Calculated properties

Compound	Space group	lab value	Method	Remark	Result
Fe₂GeO₄	Fd-3m	ordered moment = 4.05 μB (for Fe, the largest amplitude of a modulated moment, at 1.8 K, by neutron diffraction, on a powder)	r²SCAN	-	spin moment per Fe atom 3.49 Bohr magnetons
La₄FeSb₂Se₁₀	Pbcm	-	r²SCAN+D4	-	spin moment per Fe atom 3.24 Bohr magnetons
D03 Fe3Ga	Fm-3m	ordered moment = 2.5 μB (for Fe)	rev-vdW-DF2	-	spin moment per Fe atom 2.42 Bohr magnetons
LuFe₂O₄	R-3m	-	r²SCAN	-	spin moment per Fe atom 3.56 Bohr magnetons
FeGe(OH)₆	P1	-	HSE06+D3	D3 may have made this false	spin moment per Fe atom 3.51 Bohr magnetons
B27 FeB	-	ordered moment = 1.1 μB (for Fe, 4 K, magnetisation)	vdW-DF2	-	spin moment per Fe atom 1.25 Bohr magnetons
La₄FeSb₂S₁₀	Pbcm	-	GGA-PBEsol	-	spin moment per Fe atom 2.90 Bohr magnetons
CuFeS2	I-42d	ordered moment = 3.85 μB (for Fe)	HSEsol	-	spin moment per Fe atom 3.63 Bohr magnetons
inverse spinel Fe₂TiO₄	Imma	Fe2TiO4 (phase not stated): ordered moment = 4.2 μB (for Fe, 4.2 K)	LDA	-	spin moment per Fe atom 2.88 Bohr magnetons
kagome Fe₃Sn₂	R-3m	ordered moment = 2.1 μB (single crystal, for Fe, 5 K, saturation magnetization per Fe)	optB86b-vdW	-	spin moment per Fe atom 2.12 Bohr magnetons
CaFe4Sb12	Im-3	-	vdW-DF3-opt2	-	spin moment per Fe atom 0.56 Bohr magnetons
ErFeO₃ orthoferrite	-	ordered moment = 4.62 μB (orthorhombic perovskite, powder, for Fe, neutron diffraction)	PBE0	4f moments left out	spin moment per Fe atom 3.98 Bohr magnetons
orthorhombic NdFeO₃	-	ordered moment = 4.57 μB (for Fe, 43 K)	AM05	4f moments left out	spin moment per Fe atom 3.48 Bohr magnetons
ferberite (FeWO₄)	P2/c	ordered moment = 4.75 μB (for Fe, at 30 K, by neutron diffraction, on a powder)	r²SCAN+rVV10	-	spin moment per Fe atom 3.37 Bohr magnetons
Ca₃Fe₂Si₃O₁₂ garnet	-	-	PBE+D3	-	spin moment per Fe atom 3.83 Bohr magnetons
Fe₃Al₂Si₄	Cmcm	-	RPBE	-	spin moment per Fe atom 0.00 Bohr magnetons
CuAl2-type FeGe₂	-	ordered moment = 1 μB (for Fe, 4.2 K, approximate)	r²SCAN+rVV10	-	spin moment per Fe atom 2.02 Bohr magnetons
Fe₂SiO₄	Pnma	ordered moment = 4 μB (fayalite, for Fe, 10 K, M2 site, neutron diffraction)	rev-vdW-DF2	-	spin moment per Fe atom 3.36 Bohr magnetons
FeCr2O4	Fd-3m	-	rev-vdW-DF2	-	spin moment per Fe atom 3.07 Bohr magnetons; spin moment per Cr atom 2.32 Bohr magnetons
spinel FeCr₂S₄	Fd-3m	ordered moment = 4.2 μB (powder, for Fe, neutron diffraction), ordered moment = 2.9 μB (for Cr, 4.2 K, neutron powder diffraction)	optB88-vdW	-	spin moment per Fe atom 2.91 Bohr magnetons; spin moment per Cr atom 2.55 Bohr magnetons
ilmenite FeTiO3	R-3	ordered moment = 4 μB (ilmenite, for Fe)	GGA-PBEsol	-	spin moment per Fe atom 3.32 Bohr magnetons
fct FePt	-	ordered moment = 2.8 μB (for Fe, by neutron diffraction, on a bulk sample)	rev-vdW-DF2	-	spin moment per Fe atom 2.94 Bohr magnetons; spin moment per Pt atom 0.00 Bohr magnetons
Bi₂Fe₄O₉	Pbam	ordered moment = 3.73 μB (single crystal, for Fe, 15 K, single-crystal neutron diffraction)	GGA-PBE	-	spin moment per Fe atom 3.55 Bohr magnetons; spin moment per O atom 0.17 Bohr magnetons
orthorhombic LaFeO₃	Pnma	ordered moment = 3.77 μB (powder, for Fe, time-of-flight neutron diffraction)	vdW-DF2	-	spin moment per Fe atom 3.57 Bohr magnetons